{"compound": "HfZr₂MoN₄", "space_group": "Pmm2, #25", "method": "DFT-LDA", "E_form [eV/atom]": -1.78}
{"compound": "ZrS₂", "space_group": "Fm3̄m, #225", "method": "PET-MAD-S 1.6 (machine-learned potential)", "structural energy difference relative to the P42/nmc form [meV/atom]": 67.59}
{"compound": "Ta₂Nb₃TiC₆", "space_group": "Pm, #6", "method": "PET-OMat-S (machine-learned potential)", "E_form [eV/atom]": -0.65}
{"compound": "Zr₃O", "space_group": "P6₃22, #182", "system": "-1.5% [112̄0] uniaxial strain, lateral dimensions fixed", "method": "DFT (PBEsol)", "average DOS within approximately ±0.2 eV of the Fermi level [states/eV per atom]": 0.693, "E_strained − E_unstrained [meV/atom]": 2.867, "σ_uniaxial (tensile > 0) [GPa]": -3.301}
{"compound": "MnAu₂", "space_group": "I4/mmm, #139", "system": "(001) plane strained biaxially by +3%", "method": "DFT (r2SCAN)", "magnetization M [Bohr magnetons per atom]": 1.39, "experiment": "unstrained MnAu2 (I4/mmm): saturation moment per atom 1.16 μB (in a saturating field, field-induced ferromagnetic state, above 20 kOe)"}
{"compound": "TiCoPtAl", "space_group": "P4mm, #99", "system": "same cell size and shape as TiCoNiAl", "method": "DFT (PBE)", "theoretical energy band gap [eV]": 0.00}
{"compound": "zinc-blende SiGe", "space_group": "F-43m", "method": "DFT (r2SCAN)", "remark": "without LO-TO splitting", "highest-frequency Γ mode without LO–TO splitting [cm⁻¹]": 415, "experiment": "Si0.5Ge0.5 (diamond-type random alloy, Fd-3m): highest zone-centre phonon 490 cm⁻¹ (film, 300 K, Raman scattering)"}
{"compound": "SnSi₅C₆", "space_group": "P3m1, #156", "method": "DFT-LDA", "CBM effective mass [m₀]": 0.44}
{"compound": "ScNbO₄", "space_group": "Pmn2₁, #31", "system": "-1% uniaxial strain parallel to [001]", "method": "DFT (PBE)", "theoretical energy band gap [eV]": 2.51, "experiment": "unstrained ScNbO4 (monoclinic wolframite-type, P2/c): band gap 4.8 eV (powder, UV-vis diffuse reflectance)"}
{"compound": "MoSiC2", "space_group": "Ima2", "method": "DFT (r2SCAN)", "E_form [eV/atom]": 0.28}
{"compound": "L10 NiFe", "space_group": "P4/mmm", "system": "+1.5% uniaxial strain along [001], other dimensions held", "method": "EAM (force field)", "remark": "without LO-TO splitting", "highest-frequency Γ mode without LO–TO splitting [cm⁻¹]": 464}
{"compound": "Pb₂SnTiO₆", "space_group": "Pmm2, #25", "method": "DFT (PBE)", "theoretical minimum direct energy gap [eV]": 2.042}
{"compound": "InAgZr₂O₆", "space_group": "I4̄2m, #121", "system": "same cell size and shape as InAgTi₂O₆", "method": "DFT (r2SCAN)", "avg. NN distance rNN [Å]": 2.040, "average of the 6 shortest interatomic distances from the Zr site [Å]": 1.992}
{"compound": "Th₃Tl₅", "space_group": "Cmcm, #63", "system": "(001) plane strained biaxially by -0.5%", "method": "DFT (r2SCAN)", "a-axis lattice constant [Å]": 10.31, "unit-cell edge length b [Å]": 8.361, "lattice parameter c [Å]": 10.51, "D_calc [g/cc]": 12.59, "avg. NN distance rNN [Å]": 3.162, "shortest Th–neighbor distance in the first coordination shell [Å]": 3.157}
{"compound": "MgNb₂O₅", "space_group": "Cmcm, #63", "method": "DFT (PBEsol)", "V/N [A^3/atom]": 12.3}
{"compound": "Li₄V₃SbO₈", "space_group": "C2/m, #12", "method": "PBE+U", "V/N [A^3/atom]": 10.3}
{"compound": "Ga₂AlAs₃", "space_group": "P3m1, #156", "method": "DFT (PBE)", "V/N [A^3/atom]": 23.7}
{"compound": "YAl4N5", "space_group": "I4/mmm", "method": "r2SCAN+rVV10", "CBM effective mass [m₀]": 0.25}
{"compound": "SrH₂", "space_group": "Fm3̄m, #225", "method": "HSE06@PBE", "theoretical energy band gap [eV]": 1.80}
{"compound": "MgAl2O4", "space_group": "R3m", "method": "DFT (PBEsol)", "D_calc [g/cc]": 3.570, "avg. NN distance rNN [Å]": 1.868, "a-axis lattice constant [Å]": 5.704, "lattice parameter c [Å]": 14.09, "minimum distance from Al to any other atom [Å]": 1.823, "experiment": "MgAl2O4 (cubic, Fd-3m): density 3.59 g/cm³ (theoretical density)"}
{"compound": "SnGe₇Si₄", "space_group": "P3m1, #156", "system": "(0001) plane strained biaxially by +2%", "method": "BLYP", "V/N [A^3/atom]": 26.1}
{"compound": "defect chalcopyrite HgAl₂Te₄", "system": "P = 1 GPa", "method": "DFT (PBEsol)", "V/N [A^3/atom]": 30.6}
{"compound": "zinc-blende AlP", "space_group": "F-43m", "system": "+2.25% shear strain between [110] and [001]", "method": "GFN1-xTB (tight binding)", "min. optical phonon freq. at Γ (imag. as negative) [cm⁻¹]": 362.5}
{"compound": "Pb₂NbZrO₆", "space_group": "P4/mmm, #123", "system": "+2% equibiaxial strain in (001), other strain components zero", "method": "DFT (PBE)", "avg. NN distance rNN [Å]": 2.247, "shortest Pb–neighbor distance in the first coordination shell [Å]": 2.948, "longest Pb–neighbour distance in the first coordination sphere [Å]": 2.983}